Computed values

Compound; Space group; Case; measured; Theory; Remark; Result
Cd2MgS3 (010) surface; Imm2; 18.4 Å slab; -; r²SCAN; -; electron affinity 4.2 eV
PbAs2O6; P-31m; point defect Ti(As), 1 out of 6; -; GGA-PBEsol; -; substitution energy -3.9 eV
Hf3O8; Cmmm; -; -; GGA-PBE; -; "lattice constant a 6.706 Å; lattice constant b 11.19 Å; lattice constant c 4.098 Å; density 7.167 g/cm³; mean distance to the nearest neighbour 2.065 Å; shortest distance between two atoms 2.049 Å"
silicon phosphide; C2/m; freestanding sheet, 1-layer slab; -; HSE06@PBE; -; electron affinity 3.6 eV
Sn3ZnO4; I4mm; point defect Ga(Zn), 1 out of 4; -; r2SCAN+rVV10; -; "net spin moment of the cell 1 μB; largest spin moment on one atom 0.114 μB"
NiNa2O2; C2/m; point defect Au(Ni), 1 out of 7; -; r²SCAN; -; "lattice constant a 5.376 Å; lattice constant b 9.527 Å; lattice constant c 2.902 Å; mean distance from the doped site to its 4 nearest neighbours 2.154 Å; change in volume per atom 3.107 %"
α-copper indium diselenide (110) surface; -; 10.2 Å slab; CuInSe2 (I-42d): ionisation energy 5.65 eV (single crystal, (011) face, photoelectron spectroscopy); revPBE+D3; -; ionization potential 4.9 eV
Y2Si3N4O3 melilite (100) surface; -; 7.6 Å slab; -; GGA-PBEsol; -; "mean distance to the nearest neighbour 1.732 Å; distance between the film's outermost nuclei 6.392 Å; shortest distance between two atoms 1.583 Å"
SnPtS2Se2; P3m1; Sb substituting for Sn, 1 in 4; -; PBE+D3(BJ); -; substitution energy 0.8 eV
AlGaIn4Sb6; Pm; neutral point defect V(In) (site 4 of 4), vs. pure elements, 24 atoms/cell; -; PW91; doubtful: it includes the strain energy of another functional's geometry; formation energy 1.9 eV
hexagonal cadmium telluride; -; neutral point defect V(Te), supercell of 36 atoms; CdTe (P63mc): band gap 1.47 eV (film, UV-Vis absorption); HSE; -; "theoretical widest gap near the Fermi level 1.865 eV; theoretical gap between filled and empty levels 1.865 eV"
CuCaP; P63/mmc; -; -; r²SCAN; -; density of states within about 0.4 eV of the Fermi level 0.164 states/eV per atom